Calculated properties

B1WC run on MnScCsI6 (space group P312), +3% biaxial strain in the (0001) plane finished: highest spin magnetic moment among all atomic sites = 4.473 μ_B
GAM run on ZnAg2SiSSe3 (space group Cm) finished: volume per atom = 25.3 Å^3/atom
DFT (PBEsol) run on Ni5Cu7 (space group P3m1), +2.4% biaxial strain in the (0001) plane, other dimensions held finished: DOS within ~0.4 eV of EF = 0.980 states/eV per atom, spin polarization P close to the Fermi level = -35.38 %, highest spin magnetic moment among all atomic sites = 0.469 μ_B, elastic strain energy = 16.11 meV per atom, half-trace of the in-plane stress tensor (compression negative) = 9.471 GPa
N12 run on Zr3AlC (space group Pm-3m) finished: formation energy per atom = -0.59 eV per atom
r2SCAN meta-GGA run on Al4ScN5 (space group Imm2) finished: formation energy per atom = -1.65 eV per atom
DFT-LDA run on Ni3CoFe2Re4 (space group P4mm) finished: total magnetic moment per atom = 0.53 μB per atom
r²SCAN+D3(BJ)-ATM run on tetragonal perovskite barium titanium oxide finished: volume per atom = 12.9 Å^3/atom [experiment: volume = 12.86 Å³/atom (diffraction)]
r2SCAN meta-GGA run on PtAg9 (space group Pmmm) (remark: doubtful: the k-mesh, or the interpolation on it, may be too coarse) finished: a = 2.886 angstrom, lattice parameter b = 4.121 angstrom, unit-cell edge length c = 14.30 angstrom
HSE06 hybrid DFT run on Zn3Ni4Mg (space group P4/mmm), on the lattice of MgPd4Zn3 finished: elastic stiffness constant C33 = 80.51 GPa, elastic stiffness constant C44 = 46.19 GPa, Voigt-Reuss-Hill Poisson ratio ν_VRH = 0.203, polycrystalline P-wave velocity = 3.975 km/s, isotropic aggregate VS = 2.426 km/s, Debye characteristic temperature from elastic data = 327.1 K
HSE06 hybrid DFT run on AgLiCs2Br2Cl2 (space group Pmm2) finished: optical absorption threshold at 10 per micron = 5.555 eV, reflectivity at 589 nm = 8.033 %, real refractive index (589 nm) = 1.791, k (589 nm) = 0.000, real refractive index (193 nm) = 2.087, k (193 nm) = 0.188
SCAN run on Al5MoRh4 (space group P4/mmm), on the lattice of Ti5MoRh4 finished: DOS within ~0.2 eV of EF = 0.473 states/eV per atom, spin polarization P close to the Fermi level = 19.46 %, highest spin magnetic moment among all atomic sites = 1.112 μ_B
PET-OMat-S (machine-learned potential) run on Nb2Ti3C4 (space group C2/m) (remark: without LO-TO splitting) finished: highest-frequency Γ mode without LO–TO splitting = 684 1/cm